Calculated properties

| formula | space group | case | functional | remark | result | experiment |
|---|---|---|---|---|---|---|
| ZrC2N4 | Pbca | - | r2SCAN+rVV10 | - | net spin moment 0.00 μB per atom | - |
| Cs2TlInS4 | I-4 | - | hybrid DFT (HSE06) | - | net spin moment 0.00 μB per atom | - |
| YFe2GeSi | I4mm | - | DFT (r2SCAN) | - | volumetric mass density 6.20 g/cm^3; energy above the convex hull of competing phases 8 meV/atom; cohesive energy per atom 4.93 eV/atom; total density of states (TDOS) at EF 0.27 per eV per atom | - |
| α-tellurium dioxide | P41212 | - | r2SCAN+rVV10 | - | net spin moment 0.00 μB per atom | - |
| RbF | Cmcm | - | DFT (r2SCAN) | - | V/N 20.8 A^3/atom | RbF (Fm-3m): volume = 22.43 Å³/atom (diffraction) |
| Mg2PtAs | P63/mmc | - | DFT (r2SCAN) | - | ΔHf -0.51 eV/atom | - |
| Fe5B2Sb | I4/mcm | (001) surface | DFT (r2SCAN) | - | work function Φ 4.67 eV | - |
| HfTiReAu | P4/nmm | - | DFT (r2SCAN) | - | ΔHf -0.49 eV/atom | - |
| Ge3N4 | Pmn21 | - | DFT (r2SCAN) | - | V/N 12.2 A^3/atom | - |
| CrFe2NiB4 | Pmma | - | DFT (r2SCAN) | the magnetic order is undecided | maximum local magnetic moment 1.96 μ_B; magnetization 0.81 T; magnitude of the spin polarization at the Fermi level 16 %; min(E_non-FM) − EFM 1 meV per magnetic atom | - |
| Co3C2 | P4/mbm | - | DFT (r2SCAN) | - | net spin moment 0.98 μB per atom | - |
| GeW2S6 | P-1 | - | r2SCAN+rVV10 | - | V/N 22.3 A^3/atom | - |
| La2TiAu4O2 | P21/m | - | DFT (r2SCAN) | - | V/N 19.1 A^3/atom | - |
| Zn5Fe5GaGeS16 | P1 | (1-10) surface | DFT (r2SCAN) | may be polar | surface formation energy 0.51 J m-2 | - |
| SrAg3GaSe4 | P-42m | - | DFT (r2SCAN) | - | net spin moment 0.00 μB per atom | - |
| KMn2F7 | Cmce | - | r2SCAN+U | - | maximum local magnetic moment 3.16 μ_B; magnetization 0.00 T; min(E_non-FM) − EFM -1 meV per magnetic atom | - |
| LaP2O6F | P-1 | - | r2SCAN+rVV10 | - | volumetric mass density 3.83 g/cm^3; cohesive energy per atom 5.92 eV/atom | - |
| PbSiH3 | P-3m1 | - | HSE06 with spin-orbit coupling | - | computed electronic band gap 0.98 eV | - |
| TaSiN3 | Pc | - | DFT (r2SCAN) | - | ΔHf -1.23 eV/atom | - |
| BaAu3GaS4 | C2/m | - | DFT (r2SCAN) | - | ΔHf -0.76 eV/atom | - |
| Sc2IrO5 | P1 | - | DFT (r2SCAN) | - | maximum local magnetic moment 0.29 μ_B; magnetization 0.00 T; magnitude of the spin polarization at the Fermi level 0.00 %; min(E_non-FM) − EFM -4 meV per magnetic atom | - |
| Ba3Sc2GeV2AsO5 | I4mm | double counting: following, bands: pbesol, kelvin: 600 | PBEsol+DMFT at 600 K, paramagnetic | - | DMFT spectral gap in the paramagnetic state 0.0 eV; DMFT local moment m_loc on long timescales 1.64 μ_B; DMFT instantaneous local magnetic moment 2.41 μ_B | - |
| CrMoN2 | P-1 | - | DFT (r2SCAN) | - | B0 295 GPa | - |
| Ba5Ru2O9(O2) | C2/c | - | PBEsol+DMFT at 600 K, paramagnetic | - | max. local √⟨m_z²⟩ (DMFT) 2.60 μ_B; maximum persistent local moment μ_loc (one Cartesian component, paramagnetic DMFT) 2.26 μ_B; paramagnetic DFT+DMFT gap 0.7 eV | - |